First-principles data

Task: estimate the PET-OMat-S (machine-learned potential) result for Ge2Sb2Te5 (space group #8).
Answer: formation energy -0.1 eV/atom
Experiment gives Ge2Sb2Te5 (layered tetradymite-like, P-3m1) a formation enthalpy of -96.16 kJ/mol (298 K, silver-saturated, extrapolated from 455-505 K, EMF of galvanic cells).

Task: estimate the PET-OMAD-S (machine-learned potential) result for Ge2HfSi (space group #115).
Answer: volume 24 Å³/atom

Q: What does PBE give for intermetallic Fe3CoNi2 (space group #47) (P = 5 GPa)?
A: The lattice constant a is 2.495 Å, the lattice constant b is 3.523 Å, the lattice constant c is 7.543 Å, the density is 8.611 g/cm³, the mean distance to the nearest neighbour is 2.495 Å and the shortest distance from Co to its first shell of neighbours is 2.495 Å.

Q: What does PBEsol give for trigonal kalsilite (AlKO4Si) ((0001)-plane biaxial strain: -1%) (remark: without LO-TO splitting)?
A: The highest zone-center phonon is 1099 cm-1.

Q: What does HSE06 give for MnZn5O6 (space group Cm) (remark: not the ground state)?
A: The magnetic moment is 0.4 μB/atom.

Task: estimate the MACE-MPA-0 (machine-learned potential) result for BiCl2CuS (space group #63).
Answer: lowest optical phonon at the zone centre (negative if imaginary) -45.23 cm⁻¹

Q: What does PBEsol give for MnS2 (space group Pa-3) (spins ferromagnetic)?
A: The magnetic moment is 0.3 μB/atom.

Q: What does LDA give for beta-HgS (space group #216) (constrained to the CdS lattice)?
A: The bulk modulus is 78 GPa.
Experimentally, unstrained HgS (phase not stated) has a bulk modulus of 68.6 GPa.

Task: estimate the PBE result for TiCrN2 (space group P3m1) (+0.75% uniaxial strain along [0001]).
Answer: lattice constant a 3.214 Å, lattice constant c 5.149 Å, density 4.611 g/cm³, mean distance to the nearest neighbour 1.950 Å, shortest distance from Ti to its first shell of neighbours 1.977 Å and longest distance from Ti to its first shell of neighbours 1.981 Å

Task: estimate the PET-OMat-S (machine-learned potential) result for intermetallic HfPdAl (space group #216) (constrained to the HfAuAl lattice) (remark: without LO-TO splitting).
Answer: highest zone-center phonon 208 cm-1

Q: What does rSCAN give for the lanthanum yttrium indium oxide LaYIn2O6 (space group #156) (P = 9 GPa)?
A: The hole mass (harmonic mean over directions) is 3.809 m_e.

Q: What does SevenNet-0+D3(BJ) (machine-learned potential) give for the mercury zinc selenide Hg2ZnSe3 (space group #5)?
A: The formation energy is -0.3 eV/atom.

Task: estimate the LDA result for the beryllium lead arsenide BePbAs2 (space group #160) (remark: doubtful).
Answer: lowest optical phonon at the zone centre (negative if imaginary) 40.01 cm⁻¹

Task: estimate the SevenNet-0+D3(BJ) (machine-learned potential) result for tetragonal BaTiO3 (space group P4mm) (+2.4% uniaxial strain along [001], other dimensions held).
Answer: lowest optical phonon at the zone centre (negative if imaginary) -77.87 cm⁻¹

Task: estimate the r2SCAN result for Ge3Mo2Nb2Si5 (space group #38).
Answer: volume 15 Å³/atom

Q: What does PBEsol give for GaInPSb (space group #160) (uniaxial [0001] strain of +1.6%, laterally clamped)?
A: The mean distance to the nearest neighbour is 2.491 Å, the shortest distance from Sb to its first shell of neighbours is 2.627 Å and the longest distance from Sb to its first shell of neighbours is 2.851 Å.

Task: estimate the LDA result for TiSn2Se6 (space group C2/m) (-1.5% uniaxial strain along [010], other dimensions held).
Answer: density of states within about 0.2 eV of the Fermi level 0.322 states/eV per atom

Task: estimate the r2SCAN result for Ge2Si6Ti2VZr (space group #5).
Answer: formation energy -0.4 eV/atom

Task: estimate the HSE06 result for rock-salt ScN (space group Fm-3m).
Answer: theoretical band gap 0.9 eV
Experiment gives it a band gap of 0.9 eV.

Q: What does r2SCAN give for the titanium aluminum carbide Ti3Al3C5 (space group #194)?
A: The density is 4.035 g/cm³, the mean distance to the nearest neighbour is 2.052 Å, the lattice constant a is 3.212 Å, the lattice constant c is 26.21 Å and the mean distance from the Ti site to its 6 nearest neighbours is 2.249 Å.

Q: What does PBE give for intermetallic SrMn4Ga12 (space group #229)?
A: The largest spin moment on one atom is 1.080 μB.

Q: What does PBE give for As2Ga2InSb (space group #156)?
A: The volume is 28 Å³/atom.

Q: What does PBE give for wurtzite InP (space group #186)?
A: The volume is 26 Å³/atom.
When InP (F-43m) is measured, the volume is 25.27 Å³/atom (diffraction).

Q: What does PBEsol give for the magnesium cadmium selenide MgCdSe2 (space group #166)?
A: The elastic constant C33 is 113.8 GPa and the elastic constant C44 is 36.46 GPa.